Computed values

When ordered Hf₀.₂₅Ti₀.₇₅Si (space group Pmmm) is calculated with SCAN, the volume is 15.2 A^3/atom.
When lithium metatitanate (space group C2/c) is calculated with DFT (LDA), the volume is 8.2 A^3/atom.
When vacancy-ordered double perovskite cesium hexachlorotellurate (+2% biaxial strain parallel to (001)) is calculated with PET-MAD-S 1.6+D3(BJ) (machine-learned potential), the volume is 31.9 A^3/atom. As measured, unstrained Cs2TeCl6 (Fm-3m) has a volume of 31.65 Å³/atom (diffraction).
When GeSi₂ (space group P3m1) is calculated with CHGNet 0.3.0 (machine-learned potential), the volume is 21.5 A^3/atom.